Computed values

[PET-OMAD-S (machine-learned potential)] gray arsenic: min. optical phonon freq. at Γ (imag. as negative) = 144.5 cm^-1
[PET-OMat-S (machine-learned potential)] AlGa2As3 (Cm): average volume per atom = 24 Å^3/atom
[PBE+D3(BJ)] rutile tin dioxide, (001)-plane biaxial strain: +2%: average volume per atom = 13 Å^3/atom; vs experimental value: unstrained SnO2 (P42/mnm): volume = 11.91 Å³/atom (diffraction)
[DFT-PBE] SnAl (P-6m2), [0001] axis strained uniaxially by -1.5%: near-Fermi-level density of states (DOS, window half-width ≈ 0.2 eV) = 0.393 states/eV per atom, σ (uniaxial, tension positive) = -1.721 GPa
[PBE+D3] Cd3MgTe4 (P3m1), [11-20] axis strained uniaxially by +3%: energy relative to the unstrained structure = 3.020 meV per atom, σ (uniaxial, tension positive) = 0.789 GPa
[DFT (LDA)] cubic perovskite barium titanate: average volume per atom = 12 Å^3/atom; vs experimental value: volume = 12.89 Å³/atom (diffraction)
[SevenNet-0 (machine-learned potential)] Fe2RuPt (P4/mmm), at 2 GPa: average volume per atom = 14 Å^3/atom
[DFT-PBE] In8NiCuMn2 (P422): formation energy = 0.0 eV per atom
[PBE+U] W2MnRbO8 (C2/c): average volume per atom = 19 Å^3/atom
[mBJ] HfGe3Si2N8 (Pm): theoretical smallest direct gap = 3.455 eV
[DFT (LDA)] NaCrS2 (R-3m), on the lattice of NaCrSe2: largest atomic spin magnetic moment = 3.198 μB; vs experimental value: unstrained NaCrS2 (O3-type layered, rhombohedral, R-3m): ordered moment = 3 μB (for Cr, quoted experimental value)
[HSE06@PBE] BiNbLi2O6 (R3), [1-100] axis strained uniaxially by -2.4%: theoretical smallest direct gap = 2.976 eV
[DFT-r2SCAN] K2CuSb (Cmcm): harmonic mean of the directional hole effective masses = 1.393 m_e
[DFT (LDA)] Hf4Zr2NbN7 (C2/m), +3% uniaxial strain along [001]: near-Fermi-level density of states (DOS, window half-width ≈ 0.4 eV) = 0.337 states/eV per atom
[DFT-r2SCAN] TiCoNi2Al2 (Amm2), +1.6% uniaxial strain along [010], other dimensions held: average nearest-neighbor distance = 2.427 angstrom, shortest Ti–neighbor distance in the first coordination shell = 2.481 angstrom, maximum first-shell bond length around titanium = 3.113 angstrom
[DFT-PBE] AlGaN2 (P3m1): G_VRH = 111.6 GPa, VRH Young's modulus = 277.6 GPa, elastic tensor component C11 = 343.8 GPa, elastic tensor component C12 = 115.3 GPa, elastic tensor component C13 = 85.80 GPa